First-principles data

[MACE-MPA-0+D3(BJ) (machine-learned potential)] SrZrP2O8 (space group P-3m1): C44 = 46.44 GPa, Poisson's ratio ν_H in the Hill approximation = 0.284, aggregate compressional wave velocity V_P = 5.688 km s⁻¹, S-wave velocity of the polycrystalline material = 3.124 km s⁻¹, θ_D from the mean sound velocity = 426.6 K
[DFT-PBEsol] SrMnZnAs (space group P4/nmm): lowest optical-branch frequency at the BZ center (negative for an imaginary mode) = 38.02 cm⁻¹
[MACE-MPA-0 (machine-learned potential)] Nb3Sb2 (space group R-3m, rhombohedral): lowest optical-branch frequency at the BZ center (negative for an imaginary mode) = 47.36 cm⁻¹
[DFT-r2SCAN] Ta4Al2CN (space group P-3m1, trigonal): computed bandgap energy = 0.0 eV
[HSE06+D3] C14H14Cl2HgN2O (space group P-1, triclinic): average volume per atom = 11 A^3/atom; vs observed: volume = 11.55 Å³/atom (293 K, diffraction)
[PET-OMat-S (machine-learned potential)] Li3Cu3P2S8 (space group P1, triclinic): bulk modulus K = 51 GPa
[DFT-PBEsol] Ti2TaMo5 (space group P4/mmm, tetragonal): average volume per atom = 16 A^3/atom
[vdW-DF3-opt2] RbPdAu3C6N6 (space group P312, trigonal), in the KPdAu3C6N6 lattice (remark: doubtful: the average over energy may be far from the value at the Fermi level itself, and can even change the other way): average DOS within approximately ±0.4 eV of the Fermi level = 0.330 states/eV per atom
[LDA (VWN)] TiAu2Zn (space group P4/mmm, tetragonal): average DOS within approximately ±0.2 eV of the Fermi level = 0.842 states/eV per atom, Fermi-surface average of v_F = 4.436 10⁵ m/s, largest local magnetic moment (spin contribution) = 0.000 μB
[rVV10] As3SeS2Cl3 (space group P1, triclinic), P1 ordering, 40% unlike pairs: average volume per atom = 24 A^3/atom
[DFT-r2SCAN] high-pressure clinoenstatite (MgSiO3) (space group C2/c, monoclinic), (100) plane strained biaxially by -1%: largest Mg–ligand distance in the first coordination shell = 2.258 Å, out-of-plane strain normal to (100) = 0.432 %
[DFT-PBEsol] Zr3Bi2Sb (space group Cmcm, orthorhombic): bulk modulus K = 99 GPa
[DFT-PBEsol] Ni2Ge (space group P63/mmc), +0.8% uniaxial strain along [11-20]: average volume per atom = 11 A^3/atom
[PBEsol+DMFT] Mn6S4SeTe (space group Cm, monoclinic), +1.5% uniaxial deformation along [001], cell otherwise fixed (remark: not the ground state): largest lasting magnetic moment of any d shell in the paramagnetic regime = 4.829 μB, largest instantaneous d-electron local moment = 4.846 μB
[r2SCAN+D3(BJ)] C5H4N2O2 (space group P2_1/m, monoclinic): lowest optical-branch frequency at the BZ center (negative for an imaginary mode) = 44.88 cm⁻¹
[DFT-r2SCAN] ordered Sr0.5Ca0.5Te2 (space group P4/nbm, tetragonal), +1.6% strain applied along the [110] axis: strain energy per atom = 2.363 meV/atom, uniaxial stress (tension positive) = 1.447 GPa